{"formula": "VO(OH) (vanadium(III) oxide hydroxide)", "sg": "Pna21, no. 33", "case": "pH: 12.5", "xc": "a Pourbaix diagram (r2SCAN+rVV10, with tabulated energies of ions and oxides)", "driving force to decompose in water at pH 12.5 and 1.23 V [eV per atom]": 0.56, "share of its atoms other than O and H that dissolve or leave as gas at pH 12.5 and 1.23 V [%]": 100, "volume of the solids with oxygen that it turns into at pH 12.5 and 1.23 V, over its own": 0.0}
{"formula": "Li2NiSnO4", "sg": "P2/m, no. 10", "xc": "r2SCAN+U", "volume [Å³ per atom]": 10}
{"formula": "Nb2C3", "sg": "R-3m", "xc": "r²SCAN", "volume [Å³ per atom]": 11}
{"formula": "NaV2O4", "sg": "P21/m, no. 11", "xc": "HSE06", "calculated least direct gap [eV]": 1.19}
{"formula": "Hf3ZrNi2", "sg": "Fmm2, no. 42", "xc": "PBE", "volume [Å³ per atom]": 18}
{"formula": "CaY2Al3Si3", "sg": "P-62m, no. 189", "xc": "r²SCAN", "formation energy [eV per atom]": -0.6}
{"formula": "B1 neodymium monoantimonide", "xc": "r²SCAN", "density [g/cm³]": 6.73, "energy above competing phases [meV/atom]": -279, "states at Fermi level [per eV per atom]": 0.11}
{"formula": "Cs2Se", "sg": "P42/mnm", "xc": "rev-vdW-DF2", "density [g/cm³]": 3.22, "energy above competing phases [meV/atom]": 150, "experiment": "Cs2Se (phase not stated): density = 4.39 g/cm³ (pycnometric)"}
{"formula": "CoNi5", "sg": "C2/m, no. 12", "xc": "r²SCAN", "largest atomic moment [μB]": 2.00, "magnetisation [T]": 1.01, "size of the spin polarisation at Fermi level [%]": 67, "lead of parallel spins over the best other order [meV per magnetic atom]": 69}
{"formula": "alpha-SnSe", "sg": "Pnma", "xc": "vdW-DF-cx", "formation energy [eV per atom]": -0.5, "experiment": "formation enthalpy = -21.7 kcal/mol (298 K, hot-zone calorimetry)"}
{"formula": "BaPoTeO6", "sg": "P-6c2, no. 188", "xc": "r²SCAN", "energy above competing phases [meV/atom]": 27}
{"formula": "K2SnSeS", "sg": "Pnma, no. 62", "xc": "r²SCAN", "formation energy [eV per atom]": -1.1}
{"formula": "PbIF (lead fluoride iodide)", "sg": "P4/nmm, no. 129", "xc": "r2SCAN+rVV10", "net magnetic moment [μB per atom]": 0.0}
{"formula": "Be2PdS3", "sg": "P-4m2", "xc": "HSE06", "calculated least direct gap [eV]": 2.05}
{"formula": "BaCrRuH6", "sg": "I41md, no. 109", "xc": "r²SCAN", "largest atomic moment [μB]": 2.64, "magnetisation [T]": 0.43, "size of the spin polarisation at Fermi level [%]": 100, "lead of parallel spins over the best other order [meV per magnetic atom]": 25}
{"formula": "YZrAsSe", "sg": "R3m", "xc": "r²SCAN", "net magnetic moment [μB per atom]": 0.0}
{"formula": "FeBe", "sg": "P4/mmm", "xc": "PBE", "net magnetic moment [μB per atom]": 0.8}
{"formula": "Au2In2Sn", "sg": "P63/mmc, no. 194", "xc": "r²SCAN", "bulk modulus [GPa]": 76}
{"formula": "Sr2CoGa2O7", "sg": "P-421m", "xc": "r²SCAN", "density [g/cm³]": 4.59, "energy above competing phases [meV/atom]": 71, "cohesive energy [eV/atom]": 5.04}
{"formula": "Cu3S2", "sg": "P-1, no. 2", "xc": "r²SCAN", "net magnetic moment [μB per atom]": 0.0}
{"formula": "U2OsC2", "sg": "I4/mmm, no. 139", "xc": "r²SCAN", "calculated band gap [eV]": 0.0}
{"formula": "Ca2Zr5O12", "sg": "P1, no. 1", "xc": "HSE06", "calculated band gap [eV]": 5.5}
{"formula": "K2FeO3", "sg": "P21/c, no. 14", "xc": "r2SCAN+U", "volume [Å³ per atom]": 15}
{"formula": "AlCrVS4", "sg": "Pmc21", "xc": "r²SCAN", "density [g/cm³]": 3.23, "energy above competing phases [meV/atom]": 43, "cohesive energy [eV/atom]": 4.54}